Na₃Ca₂Cl₇ (I4/mmm) by mBJ => hole mass (harmonic mean over directions) 6.872 m_e
HfZrGe₂O₈ (I4̄) by PBE (remark: doubtful: it includes the strain energy of another functional's geometry) => formation energy -2.54 eV/atom
Cr₂MoO₉ (P4/mmm), at 5 GPa by AM05 => volume 12.0 Å³/atom
Pt₃Fe (P4/mmm), (001) biaxial strain, ε = +2.4% by MACE-MPA-0 (machine-learned potential) => energy relative to the unstrained cell 14.95 meV/atom, mean in-plane stress, positive in tension 6.224 GPa
orthorhombic lead dichloride by r2SCAN (remark: doubtful) => electron effective mass 0.77 m_e
YNbO4 (P2/c), +1% biaxial strain in the (010) plane by SevenNet-l3i5 (machine-learned potential) => volume 12.8 Å³/atom [measured: unstrained YNbO4 (C2/c): volume = 12.22 Å³/atom (diffraction)]
fcc copper by SevenNet-0 (machine-learned potential) => volume 11.8 Å³/atom [measured: volume = 11.79 Å³/atom (293 K, diffraction)]
SnSe (tin(II) selenide) (P4₂/mmc) by PET-OMat-S (machine-learned potential) => elastic constant C44 4.28 GPa, Poisson's ratio (Hill average) 0.395, longitudinal speed of sound in a polycrystal 2.791 km/s, transverse speed of sound in a polycrystal 1.163 km/s, elastic Debye temperature 124.4 K [measured: SnSe (Pnma): longitudinal speed of sound = 2730 m/s (ultrasonic pulse echo), transverse speed of sound = 1250 m/s, or 1.25 km/s (ultrasonic pulse echo); SnSe (orthorhombic distorted rock salt, Pnma): Debye temperature = 188 K (300 K); SnSe (α, Pnma): Poisson's ratio = 0.22]
CaCN₂ (calcium carbodiimide) (R3̄m), under +3% shear between [0001] and [11̄00] by HSE06@PBE => theoretical smallest direct gap 5.517 eV
RuAl (P-6m2), on the lattice of CoAl by PBEsol (remark: without LO-TO splitting) => highest zone-center phonon 504 cm-1
willemite-II Si3N4 (I-43d), +1.5% uniaxial strain along [001] by MACE-MPA-0 (machine-learned potential) => volume 9.8 Å³/atom [measured: unstrained Si3N4 (P63/m): volume = 10.39 Å³/atom (200 K, diffraction)]
Sc₂InAl₃N₆ (Cm), (001) biaxial strain, ε = -4.5% by PET-OMat-S (machine-learned potential) => volume 10.2 Å³/atom
szomolnokite (H₂FeSO₅) (C2/c), under +0.75% shear between [100] and [010] by PBEsol (remark: not the ground state; doubtful: the gap is so narrow that the bands may be crossed or inverted) => theoretical band gap 0.08 eV
InGaSTe (Pmn2₁), uniaxially strained by -3% along [100] by PET-OMAD-S (machine-learned potential) => volume 25.1 Å³/atom
W₃Re (Immm), +4.5% strain along [001], no Poisson relaxation by r2SCAN => density of states within about 0.2 eV of the Fermi level 0.603 states/eV per atom, mean Fermi velocity 6.231 10⁵ m/s, energy relative to the unstrained cell 49.18 meV/atom, uniaxial stress, positive in tension 21.48 GPa
Hg2CdSeTe2 (I-4m2), on the lattice of Hg2ZnSeTe2 by HSE06 => theoretical smallest direct gap 0.386 eV